Relaxed structures from a DFT study of 2H-MoTe2 (P63/mmc) with F on 2.08% of the Te sites (5.4×10²⁰ cm⁻³); bulk layered crystal, periodic array of neutral dopants, at the undoped r2SCAN+rVV10 lattice

They can include metastable forms, forms that only their symmetry keeps from distorting, and reference structures, such as a clean host or a free molecule. Many lattices were held, and may come from another functional.

A doped cell (1 F, 24 Mo and 47 Te atoms, net moment 1 μB), relaxed in r2SCAN+rVV10 on the undoped crystal's lattice:
72
Lattice="0 12.2706 0 -10.6266 6.1353 0 0 0 14.1809" pbc="T T T"
Te -7.083 4.089 1.759
Te -3.542 4.09 1.754
Te 0 4.098 1.751
Te -8.848 7.154 1.751
Te -5.311 7.157 1.759
Te -1.772 7.16 1.759
Te -7.084 10.226 1.754
Te -3.543 10.224 1.759
Te 0 10.225 1.754
Te -8.855 13.295 1.759
Te -5.315 13.293 1.759
Te -1.778 13.289 1.751
Mo 0 2.045 3.534
Mo -3.54 2.045 3.552
Mo -8.857 5.114 3.552
Mo -5.311 5.111 3.554
Mo -1.77 5.111 3.552
Mo -7.087 8.181 3.552
Mo -3.542 8.18 3.557
Mo 0 8.183 3.554
Mo -8.856 11.246 3.552
Mo -5.316 11.247 3.554
Mo -1.77 11.25 3.552
Mo -7.084 14.316 3.557
Te -1.761 1.029 5.345
Te 0 4.078 5.345
Te -8.866 7.164 5.345
Te -7.086 4.093 5.351
Te -3.538 4.088 5.351
Te -5.317 7.158 5.351
Te -1.769 7.155 5.351
Te -7.089 10.223 5.351
Te -3.54 10.229 5.351
Te 0 10.23 5.351
Te -8.857 13.29 5.351
Te -5.31 13.293 5.351
Te -5.283 5.095 8.817
Te -3.542 8.18 8.812
Te 0 8.216 8.817
Te -5.344 11.23 8.817
Te -7.084 14.316 8.812
Te -3.454 2.028 8.853
Te -1.712 5.045 8.853
Te -8.885 5.198 8.853
Te -7.173 8.163 8.853
Te -8.915 11.18 8.853
Te -1.742 11.333 8.853
F 0 2.045 9.429
Mo -7.067 4.094 10.609
Mo -3.514 4.074 10.635
Mo -5.308 7.141 10.609
Mo -1.759 7.171 10.609
Mo -7.112 10.209 10.635
Mo -3.56 10.23 10.609
Mo 0 10.258 10.635
Mo -8.868 13.306 10.609
Mo -5.319 13.276 10.609
Mo -1.644 1.096 10.689
Mo 0 3.944 10.689
Mo -8.982 7.231 10.689
Te -8.835 5.141 12.412
Te -5.302 5.106 12.414
Te -1.736 5.116 12.412
Te -7.099 8.148 12.412
Te -3.542 8.18 12.401
Te 0 8.194 12.414
Te -5.325 11.241 12.414
Te -8.891 11.252 12.412
Te -1.792 11.277 12.412
Te -7.084 14.316 12.401
Te -3.528 14.284 12.412
Te 0 2.045 12.616

A doped cell (1 F, 24 Mo and 47 Te atoms, net moment 1 μB), relaxed in r2SCAN+rVV10 on the undoped crystal's lattice:
72
Lattice="0 12.2706 0 -10.6266 6.1353 0 0 0 14.1809" pbc="T T T"
Te -8.846 7.149 1.747
Te -3.54 4.085 1.754
Te -5.305 7.152 1.758
Te -1.768 7.155 1.759
Te -10.625 10.227 1.751
Te -7.082 10.224 1.758
Te -3.541 10.22 1.758
Te -0.001 10.219 1.758
Te -8.854 13.289 1.758
Te -5.312 13.287 1.759
Te -1.775 13.285 1.751
Te -7.078 16.352 1.759
Mo -10.624 8.175 3.534
Mo -7.082 8.174 3.55
Mo -8.853 17.379 3.55
Mo -5.309 5.107 3.554
Mo -1.768 5.106 3.553
Mo -3.539 8.177 3.557
Mo -8.856 11.242 3.554
Mo -5.311 11.242 3.556
Mo -1.77 11.246 3.554
Mo -10.623 14.311 3.556
Mo -7.083 14.309 3.557
Mo -3.538 14.311 3.552
Te -1.758 1.026 5.344
Te -3.538 4.084 5.35
Te 0.001 4.072 5.344
Te -8.861 7.158 5.342
Te -7.085 10.217 5.349
Te -10.623 16.361 5.349
Te -7.084 16.358 5.35
Te -5.314 7.153 5.35
Te -1.767 7.15 5.351
Te -3.538 10.224 5.353
Te -8.855 13.285 5.353
Te -5.308 13.288 5.351
Te -3.506 2.057 8.822
Te -1.76 5.081 8.823
Te -3.549 8.195 8.813
Te -0.005 8.211 8.826
Te -8.918 11.179 8.837
Te -5.339 11.243 8.826
Te -1.739 11.342 8.836
Te -7.098 14.32 8.814
Te -5.315 5.118 8.858
Te -8.876 5.195 8.856
Te -7.162 8.163 8.856
F -0.297 2.221 9.429
Mo -1.723 1.112 10.643
Mo -0.051 4.01 10.644
Mo -3.517 4.079 10.636
Mo -5.31 7.194 10.631
Mo -1.776 7.156 10.604
Mo -7.12 10.21 10.626
Mo -3.53 10.248 10.603
Mo -0.001 10.27 10.625
Mo -8.866 13.277 10.603
Mo -5.311 13.303 10.603
Mo -7.111 16.346 10.631
Mo -8.785 7.122 10.783
Te -5.314 5.117 12.406
Te -1.753 5.121 12.422
Te -3.52 8.204 12.409
Te -0.005 8.19 12.394
Te -8.905 11.235 12.403
Te -5.32 11.253 12.394
Te -1.781 11.304 12.402
Te -7.091 14.291 12.408
Te -3.537 14.301 12.421
Te -10.588 8.162 12.51
Te -7.027 8.2 12.492
Te -8.841 17.33 12.492
